## calcite-type CdCO3, -3.6% biaxial strain in the (10-10) plane
HSE06@PBE results
theoretical smallest direct gap: 5.366 eV

## TiRuO3 in R-3, No. 148
DFT-r2SCAN results
theoretical smallest direct gap: 0.737 eV

## Sc2InGaO6 in P-3m1, No. 164
DFT-PBEsol results
theoretical smallest direct gap: 2.122 eV

## Ba2AlTaO6 in Fm-3m, No. 225
HSEsol results
theoretical smallest direct gap: 5.115 eV

## ordered GeS0.5Se0.5, two-dimensional crystal, +2.4% biaxial strain in its plane
DFT-PBEsol results
theoretical smallest direct gap: 1.253 eV

## Cs4PbCl6 in R-3c
HSEsol results
theoretical smallest direct gap: 5.240 eV
expt.: optical gap = 4.32 eV (polycrystal, optical absorption)

## Ga3AlB2N6 in Amm2, at 1 GPa
HSE06@PBE results
theoretical smallest direct gap: 3.350 eV

## Cs2PtCl6 in Fm-3m, No. 225, +1.5% uniaxial strain along [001]
DFT-r2SCAN results
theoretical smallest direct gap: 2.275 eV
expt.: unstrained Cs2PtCl6 (Fm-3m): optical gap = 2.16 eV (powder)

## Ge2Y2Te5 in P-3m1, No. 164
HSE06@PBE results
theoretical smallest direct gap: 1.405 eV

## Sb2SeTe2 in C2/m, +1.5% biaxial strain in the (001) plane, other dimensions held
HSE03 results
theoretical smallest direct gap: 0.289 eV
expt.: unstrained Sb2SeTe2 (alloy, R-3m): band gap = 0.24 eV (300 K, infrared transmission)

## CsCdBr3 in P63/mmc, +2% uniaxial strain along [11-20], other dimensions held
r2SCAN+D3(BJ) results
theoretical smallest direct gap: 3.519 eV
expt.: unstrained CsCdBr3 (P63/mmc): optical gap = 4.1 eV (experimental value quoted from earlier work)

## MgSn2O3 in P21/m, No. 11
HSE06@PBE results
theoretical smallest direct gap: 1.989 eV